Simulation summary

formula  symmetry  system  expt.  functional  result
Ta2O5  Cmmm  (010) surface plane, 13.0 Å slab  bulk Ta2O5 (phase not stated): band gap = 4.2 eV (300 K)  PBE0@PBE  calculated bandgap energy 3.45 eV
Ga4Te3SSe2  P1  -  -  MACE-MPA-0 (machine-learned potential)  vt (polycrystal) 1.885 km s⁻¹; Debye temperature ΘD from the average sound velocity 201.6 K
TiSnS4  C2/m  sheet, 1 layer  -  DFT (LDA)  work function φ 6.49 eV
W2AlSi3  P4mm  Sn incorporated on the Si sublattice (next to 4 Al, 1 Si and 5 W), sublattice concentration 1/12  -  DFT-PBE  average DOS within approximately ±0.4 eV of the Fermi level 0.343 states/eV per atom
NaHS  P21/m  (100) surface plane, 11.3 Å slab  -  DFT-PBEsol  E_vac − E_CBM 2.00 eV
SrPd4Pt  Cmmm  -  -  DFT-PBEsol  density ρ 10.81 g cm⁻³; mean NN distance 2.740 Å; unit-cell parameter a 5.382 Å; unit-cell edge length b 9.262 Å; lattice constant c 4.365 Å; average distance from Pt to its 6 nearest neighbors 2.668 Å
SnHfS3  Pnma  -  volume = 23.42 Å³/atom (diffraction)  PET-MAD-S 1.6 (machine-learned potential)  volume per atom 24.8 A^3/atom
LaNiSi2  Cmcm  -  -  DFT-PBE  unit-cell parameter a 4.228 Å; unit-cell edge length b 16.64 Å; lattice constant c 4.115 Å; density ρ 5.821 g cm⁻³; mean NN distance 2.548 Å; minimum distance between any two atoms 2.350 Å
Y4C4IBr3  -  sheet  -  DFT-PBE  ΔE_mix vs. isostructural 2D YCBr and 2D YCI 0.870 meV atom⁻¹
NaNbSeS  P-6m2  -  -  DFT (LDA)  volume per atom 18.1 A^3/atom
In6AlGaTe7S  Cm  -  -  MACE-MPA-0 (machine-learned potential)  enthalpy of formation -0.36 eV/atom
Nb4WCN4  P3m1  S substituting for N (site 2 of 4), 1 in 16  -  PET-OMat-S (machine-learned potential)  substitution energy 2.41 eV